Computed values

Q: What does DFT-LDA give for rhombohedral ZrWC2 [No. 166]?
A: The lowest optical phonon at the zone centre (negative if imaginary) is 117.9 cm⁻¹.

When Ti (Im-3m) at ambient pressure is measured, the volume is 17.68 Å³/atom (298 K, diffraction).
Task: estimate the MACE-MPA-0 (machine-learned potential) result for β-titanium (P = 2 GPa).
Answer: volume 16.6 Å³ per atom

Task: estimate the GGA-PBEsol result for 4H-ZnS [P63mc] (+3% shear strain between [11-20] and [1-100]).
Answer: mean distance to the nearest neighbour 2.314 Å, shortest distance from S to its first shell of neighbours 2.314 Å and longest distance from S to its first shell of neighbours 2.325 Å

Task: estimate the r²SCAN+D3(BJ) result for trigonal TaPI [No. 156].
Answer: volume 23.4 Å³ per atom

Task: estimate the GGA-PBE result for TiNbRuAl [F-43m].
Answer: volume 15.9 Å³ per atom

Task: estimate the GGA-PBE result for rhombohedral BST50 (BaSrTi2O6) [No. 160] (biaxial ε∥ = -0.8%, (0001) plane).
Answer: mean electron effective mass 1.04 electron masses

Task: estimate the r²SCAN+D3(BJ) result for La3Al3N2O6 [Cm] (+2.4% uniaxial strain along [001]).
Answer: mean electron effective mass 0.50 electron masses

Task: estimate the GGA-PBE result for rhombohedral KYO2 [No. 166].
Answer: volume 16.4 Å³ per atom

When unstrained BaCd2P2 (P-3m1) is measured, the band gap is 1.51 eV (extrapolated with Varshni's formula, for 0 K, by photoluminescence).
Q: What does GLLB-SC give for BaCd2P2 [P-3m1] (+0.8% biaxial strain in the (0001) plane)?
A: The calculated smallest direct gap is 1.347 eV.

Task: estimate the GGA-PBEsol result for orthorhombic hafnium digermanide (HfGe2) [No. 63].
Answer: density of states within about 0.2 eV of the Fermi level 0.261 states/eV per atom

Q: What does PET-MAD-S 1.6 (machine-learned potential) give for tetragonal Ga2AlAs3 [No. 119]?
A: The elastic constant C44 is 51.83 GPa, the Poisson's ratio (Hill average) is 0.245, the Vickers hardness (empirical estimate) is 6.054 GPa, the longitudinal speed of sound in a polycrystal is 5.009 km/s, the transverse speed of sound in a polycrystal is 2.910 km/s and the elastic Debye temperature is 338.7 K.

Q: What does r²SCAN give for cubic ordered Si0.5Sn0.5 [No. 225]?
A: The volume is 22.2 Å³ per atom.

Task: estimate the LDA (VWN) result for hexagonal germanium carbide (GeC) [No. 194].
Answer: calculated smallest direct gap 0.492 eV

Q: What does PW91 give for orthorhombic tantalum(V) oxide (Ta2O5) [No. 65] (-1.5% [100] uniaxial strain)?
A: The hole mass (harmonic mean over directions) is 2.194 m_e.

Q: What does GGA-PBEsol give for orthorhombic Fe2PtNi9 [No. 65] (+0.8% [100] uniaxial strain)?
A: The lattice constant a is 5.044 Å, the lattice constant b is 15.00 Å, the lattice constant c is 3.489 Å, the density is 10.50 g/cm³, the mean distance to the nearest neighbour is 2.450 Å and the shortest distance from Pt to its first shell of neighbours is 2.522 Å.

Q: What does GGA-PBE give for trigonal Cs4IrPtF12 [No. 164]?
A: The lattice constant a is 6.349 Å, the lattice constant c is 10.50 Å, the density is 5.196 g/cm³ and the mean distance to the nearest neighbour is 2.246 Å.

Task: estimate the GGA-PBEsol result for an isolated sheet of AlPSe2Te2 (at the lattice parameters of AlVSe2Te2).
Answer: work function 5.06 eV

As measured, MgAl2C2 (P-3m1) has a volume of 11.49 Å³/atom (298 K, diffraction).
Task: estimate the revPBE result for T2-MgAl2C2 [No. 164].
Answer: volume 11.8 Å³ per atom

Q: What does GGA-PBEsol give for orthorhombic Li2MnF4 [No. 65] (biaxial ε∥ = +1%, (001) plane)?
A: The net magnetic moment is 0.71 μB per atom.

Experiment gives PdAl (phase not stated) a formation enthalpy of -185 kJ/mol.
Task: estimate the GGA-PBEsol result for CsCl-type PdAl.
Answer: formation energy -0.90 eV per atom

Q: What does GGA-PBEsol give for Al3TaO7 [C2221] (remark: doubtful)?
A: The hole mass (harmonic mean over directions) is 1.831 m_e.

Q: What does GGA-PBEsol give for CuPt-ordered InGaAs2 [R3m]?
A: The volume is 25.5 Å³ per atom.

Q: What does MACE-MPA-0 (machine-learned potential) give for PbCNi3 [Pm-3m] (on the lattice of MgCNi3)?
A: The bulk modulus is 272 GPa.

Task: estimate the rigid-ion Morse (force field) result for MgZn2O3 [Cm] (Cm order with 39% unlike pairs).
Answer: volume 11.8 Å³ per atom

Q: What does HSE06@PBE give for rhombohedral PbCdSe2 [No. 160]?
A: The calculated band gap is 1.64 eV.

Task: estimate the PBE+D3(BJ) result for trigonal AgCu2Al [No. 156] (remark: doubtful).
Answer: density of states within about 0.4 eV of the Fermi level 0.254 states/eV per atom

Q: What does GGA-PBEsol give for an isolated sheet of Sb4S3SeTe2?
A: The lowest optical phonon at the zone centre (negative if imaginary) is 30.21 cm⁻¹.

Task: estimate the HSE06@PBE result for rhombohedral octalithium plumbate (Li8PbO6) [No. 148] (biaxial ε∥ = -3%, (11-20) plane).
Answer: calculated band gap 4.22 eV

Q: What does GGA-PBEsol give for hexagonal Nb4VSe8 [No. 194] (P = 8 GPa)?
A: The volume is 18.2 Å³ per atom.

Task: estimate the r²SCAN result for tetragonal Tl6CoO4 [No. 137].
Answer: net magnetic moment 0.28 μB per atom

In the lab, unstrained SiO2 (hexagonal quartz-like) shows a density of 2.65 g/cm³.
Q: What does GGA-PBEsol give for tetragonal silicon dioxide (SiO2) [No. 119] (biaxial ε∥ = -0.75%, (100) plane)?
A: The lattice constant c is 12.08 Å, the density is 1.586 g/cm³, the mean distance to the nearest neighbour is 1.620 Å, the shortest distance from Si to its first shell of neighbours is 1.613 Å, the longest distance from Si to its first shell of neighbours is 1.631 Å and the strain normal to the (100) plane is 0.603 %.

Q: What does GGA-PBEsol give for Ga3NPAs [P3m1]?
A: The volume is 17.9 Å³ per atom.